Experiment gives unstrained MoO3 (orthorhombic alpha-MoO3, Pnma) a band gap of 3.2 eV. We ran DD-r²SCANH on beta′-MoO3 [P21/c] (+1% biaxial strain in the (001) plane) and found that its calculated electronic band gap is 2.79 eV.